NaAuS [Cmcm]
functional: PBEsol
remark: without LO-TO splitting
top optical phonon: 352 cm⁻¹

Ca₂ZnNi₂ [Immm, orthorhombic], +0.8% (100) biaxial strain
functional: r²SCAN
remark: without LO-TO splitting
top optical phonon: 218 cm⁻¹

BaMgH₂O₂At₂ [Cm, monoclinic]
functional: r²SCAN
remark: without LO-TO splitting
top optical phonon: 3707 cm⁻¹

BeZn₂Te₃ [Imm2, orthorhombic]
functional: r²SCAN
remark: without LO-TO splitting
top optical phonon: 440 cm⁻¹

Sn₃Si₆C [Imm2, orthorhombic]
functional: PET-OMat-S (machine-learned potential)
remark: without LO-TO splitting
top optical phonon: 470 cm⁻¹

2H-TaS₂
functional: rVV10
remark: without LO-TO splitting
top optical phonon: 384 cm⁻¹
experiment: highest zone-centre phonon 404 cm⁻¹ (2H, single crystal, 300 K, Raman spectroscopy)

NaLi2BiBr6 [R-3], +1.5% biaxial strain in the (0001) plane
functional: r²SCAN
remark: without LO-TO splitting
top optical phonon: 241 cm⁻¹

V₃Mo [Cmcm, orthorhombic]
functional: PBEsol
remark: without LO-TO splitting
top optical phonon: 294 cm⁻¹

GeSiCSn [P-4m2]
functional: r²SCAN
remark: without LO-TO splitting
top optical phonon: 559 cm⁻¹

MgNi₂Ga [P4/mmm, tetragonal], same cell size and shape as MgPd₂Ga
functional: SevenNet-l3i5 (machine-learned potential)
remark: without LO-TO splitting
top optical phonon: 234 cm⁻¹

AlP [P4₂/mnm, tetragonal], same cell size and shape as AlAs
functional: HSE06
remark: without LO-TO splitting
top optical phonon: 404 cm⁻¹

TiTa₂Nb₃ [P4/mmm, tetragonal], -3% [110] uniaxial strain
functional: CHGNet 0.3.0 (machine-learned potential)
remark: without LO-TO splitting
top optical phonon: 148 cm⁻¹

Hf5Ni [P4/mmm], on the lattice of Hf5Pd
functional: r²SCAN
remark: without LO-TO splitting
top optical phonon: 136 cm⁻¹

EuCo2Ge2 [I4/mmm]
functional: MACE-MPA-0 (machine-learned potential)
remark: without LO-TO splitting
top optical phonon: 270 cm⁻¹

W₄Si₃Ge [C2/m, monoclinic]
functional: PET-MAD-S 1.6 (machine-learned potential)
remark: without LO-TO splitting
top optical phonon: 478 cm⁻¹

PbYAgS₂Se [Cmcm, orthorhombic]
functional: PBEsol
remark: without LO-TO splitting
top optical phonon: 268 cm⁻¹

BGa₂As₂Sb [P3m1, trigonal]
functional: PET-OMat-S (machine-learned potential)
remark: without LO-TO splitting
top optical phonon: 584 cm⁻¹

InAl₂BSb₄ [Amm2, orthorhombic]
functional: r²SCAN
remark: without LO-TO splitting
top optical phonon: 469 cm⁻¹

ScMo5 [C2/m], +1.5% biaxial strain in the (001) plane, other dimensions held
functional: SevenNet-0 (machine-learned potential)
remark: without LO-TO splitting
top optical phonon: 224 cm⁻¹

SrB₂PtO₆ [R3̄, rhombohedral], +3% (112̄0) biaxial strain
functional: PBEsol
remark: without LO-TO splitting
top optical phonon: 1253 cm⁻¹

MgAlSiN₃ [P2₁, monoclinic]
functional: HSE06
remark: without LO-TO splitting
top optical phonon: 912 cm⁻¹

AuPd₂Sn [P4/mmm, tetragonal]
functional: N12
remark: doubtful: it relaxed to a cell whose proportions differ from the given one's by over 8%; without LO-TO splitting
top optical phonon: 170 cm⁻¹

SbBr₃ [P1̄, triclinic], under 2 GPa pressure
functional: SevenNet-l3i5+D3(BJ) (machine-learned potential)
remark: without LO-TO splitting
top optical phonon: 184 cm⁻¹

MoPd₃ [Pmm2, orthorhombic]
functional: EAM (force field)
remark: without LO-TO splitting
top optical phonon: 199 cm⁻¹

SrLaInSn [F4̄3m, cubic]
functional: PBEsol
remark: without LO-TO splitting
top optical phonon: 125 cm⁻¹

VNi5 [Cmmm]
functional: PBEsol
remark: without LO-TO splitting
top optical phonon: 289 cm⁻¹

Ba₂CuO₃ [Immm, orthorhombic], -1.5% (001) biaxial strain
functional: PBEsol
remark: without LO-TO splitting
top optical phonon: 450 cm⁻¹

CaWO₄ [I4₁/a, tetragonal]
functional: r²SCAN
remark: without LO-TO splitting
top optical phonon: 926 cm⁻¹
experiment: highest zone-centre phonon 912 cm⁻¹ (scheelite, quoted from earlier observation)

InSeF [C2/m, monoclinic]
functional: LDA
remark: without LO-TO splitting
top optical phonon: 369 cm⁻¹

ScN [P6̄m2, hexagonal]
functional: PET-OMAD-S (machine-learned potential)
remark: without LO-TO splitting
top optical phonon: 308 cm⁻¹
experiment: ScN (Fm-3m): highest zone-centre phonon 340.7 cm⁻¹ (film, spectroscopic ellipsometry)

LaZnSi [P6₃/mmc, hexagonal]
functional: HSE12s
remark: without LO-TO splitting
top optical phonon: 326 cm⁻¹

K2Pt3Se4 [Fmmm]
functional: PET-OMat-S (machine-learned potential)
remark: without LO-TO splitting
top optical phonon: 225 cm⁻¹